First-principles data

Compound  Symmetry  Case  measured  Method  Result
SnGeSe2  -  sheet  -  PBEsol  calculated band gap 0.8 eV
gray antimony (Sb)  -  -  volume 30.14 Å³/atom (diffraction)  PBE  average volume per atom 32 A^3/atom
trigonal indium aluminum nitride (In₅AlN₆)  P3m1  neutral O interstitial (Oᵢ), cell size N_atoms = 36  -  PBE  maximum displacement of a host atom from its unrelaxed position 0.666 Å
cubic aluminum nitride (AlN)  Fm-3m  (001) face, 14.2 Å thick film  -  PBEsol  surface energy σ 1.6 J m⁻²